compound	symmetry	theory	result	experimental value
Nb2Se5	I4/mmm	PW91	electronic density of states near the Fermi level (within about 0.2 eV) 0.549 states/eV per atom	-
aluminium orthophosphate	I-4	PBE	enthalpy of formation -2.69 eV per atom	AlPO4 (P3221): formation enthalpy -1734 kJ/mol (298.15 K, HF solution calorimetry of Juza et al.)